First-principles data

With DFT-PBEsol, we obtain for Hf4Ru5Li (P4/mmm) (same cell size and shape as Hf4Ru5Zn) a bulk modulus B of 175 GPa.

Calculations on Zr2Li3Ga (Fmmm) with DFT (r2SCAN) yield an enthalpy of formation of 0.00 eV/atom.

With MACE-MPA-0 (machine-learned potential), we obtain for NiZn13 (C2/m) an enthalpy of formation of -0.07 eV/atom.

Calculations on ordered Cd0.25Hg0.25Zn0.5Se (Pm) with hybrid DFT (HSE06) yield a computed band gap of 1.28 eV.

Calculations on CH3Br (P21/c) with HISS+SOC yield a computed band gap of 6.22 eV.

With DFT (LDA), we obtain for LaGa2 (P6/mmm) a V/N of 22.6 A^3/atom. In the lab, it shows a volume of 23.79 Å³/atom (diffraction).

Calculations on C8H7Cl4N2O2 (P21/m) (at 3 GPa) with DFT (LDA) yield a DOS near E_F (about ±0.4 eV) of 0.035 states/eV per atom.

Calculations on TaMo2 (Cmmm) (on the lattice of TaNb2) with DFT (r2SCAN) yield a DOS near E_F (about ±0.2 eV) of 0.522 states/eV per atom.

Calculations on LaCuV2O7Cl (P4/mmm) with DFT (r2SCAN) (remark: doubtful: the average over energy may be far from the value at the Fermi level itself, and can even change the other way) yield a DOS near E_F (about ±0.4 eV) of 0.222 states/eV per atom.

With MACE-MPA-0 (machine-learned potential), we obtain for BaBiS3 (P-1) an enthalpy of formation of -0.95 eV/atom.

With DFT (r2SCAN), we obtain for Ni2In3 (P-3m1) (+2.4% uniaxial strain along [0001]) a V/N of 17.9 A^3/atom. Experiment gives unstrained Ni2In3 (P-3m1) a volume of 17.65 Å³/atom (diffraction).

With DFT (LDA), we obtain for V2WN3 (P3) (+2% biaxial strain in the (0001) plane, other dimensions held) a DOS near E_F (about ±0.4 eV) of 0.669 states/eV per atom.

With PET-OMat-S (machine-learned potential), we obtain for Ti3RuZn2 (I4/mmm) (I4/mmm atomic arrangement with 56% mixed pairs) an enthalpy of formation of -0.34 eV/atom.

Calculations on a 2D form of ordered GaTe0.25Se0.25S0.5 (+1.5% uniaxial strain along the shortest lattice vector) with DFT (LDA) (remark: doubtful) yield an ionization energy of 5.91 eV.

With GFN1-xTB (tight binding), we obtain for Ge3Si6C (R3m) a V/N of 20.3 A^3/atom.

With DFT (LDA), we obtain for YMnTiSn2 (I-4m2) a magnetic moment of 0.29 μB per atom.

Calculations on W5TaNi2 (P-4m2) with OFR2 (remark: doubtful: it includes the strain energy of another functional's geometry) yield an enthalpy of formation of 0.12 eV/atom.

With DFT-PBEsol, we obtain for Ge4Si3C (R3m) ((11-20) plane strained biaxially by +3%) a DOS near E_F (about ±0.2 eV) of 0.072 states/eV per atom, an E_strain of 19.82 meV per atom and an average in-plane normal stress (+ tensile, − compressive) of 5.364 GPa.

Calculations on MoW3Te8 (Imm2) with DFT (LDA) yield a computed lowest direct bandgap of 0.923 eV.

With MACE-MPA-0 (machine-learned potential), we obtain for TiCoNiAl (P4222) a G_H of 49.46 GPa, a VRH-averaged elastic modulus E of 134.8 GPa, a second-order elastic constant C11 of 188.8 GPa, a second-order elastic constant C12 of 152.4 GPa, a second-order elastic constant C13 of 147.8 GPa and a second-order elastic constant C33 of 198.7 GPa.

With DFT (r2SCAN), we obtain for RuPdGe2Si2 (R-3m) a lattice parameter a of 4.099 angstrom, a lattice parameter c of 20.26 angstrom, a crystallographic density D_x of 6.911 g/cc and a mean distance to the closest neighbouring atom of 2.502 angstrom.

With DFT-PBEsol, we obtain for K2Li2SeTe (P4mm) an enthalpy of formation of -1.13 eV/atom.

With DFT (r2SCAN), we obtain for VGa2 (Fddd) a crystallographic density D_x of 6.213 g/cc, a mean distance to the closest neighbouring atom of 2.600 angstrom, a lattice parameter a of 5.137 angstrom, a unit-cell parameter b of 8.961 angstrom, a lattice parameter c of 17.68 angstrom and an average distance from the Ga site to its 15 nearest neighbors of 3.121 angstrom.

With TM, we obtain for Li2SiTe3 (Imm2) a computed lowest direct bandgap of 0.360 eV.

With DFT (r2SCAN), we obtain for Ge5Si10C (P3m1) ((0001) plane strained biaxially by +1%) a V/N of 20.1 A^3/atom.

With optB88-vdW, we obtain for V2GaO6 (C2/m) (remark: doubtful: it includes the strain energy of another functional's geometry) an enthalpy of formation of -2.39 eV/atom.

Calculations on TiWO5 (Pmc21) (+0.75% uniaxial strain along [100]) with DFT-PBEsol yield a V/N of 15.9 A^3/atom.

With HSE06+D3, we obtain for C18H4F4N4O4 (P-1) a computed band gap of 2.68 eV.

With PET-OMat-S (machine-learned potential), we obtain for Na2ZnSiTe4 (I-4) (remark: without LO-TO splitting) a top zone-centre optical mode of 339 cm⁻¹.

Calculations on Cu3AgNb4O12 (P1) (at 5 GPa) with rMS-RPBEl yield a conduction-band effective mass of 0.97 m_0.

With DFT-PBEsol, we obtain for ordered Hf2TiSi0.5Ge1.5 (Amm2) (uniaxially strained by +2.4% along [100], zero transverse strain) a DOS near E_F (about ±0.2 eV) of 0.898 states/eV per atom, an E_strain of 7.058 meV per atom and a stress along the uniaxial loading direction (positive for tension) of 5.224 GPa.

With TM, we obtain for PbSn5Se6 (C2/m) an enthalpy of formation of -0.47 eV/atom.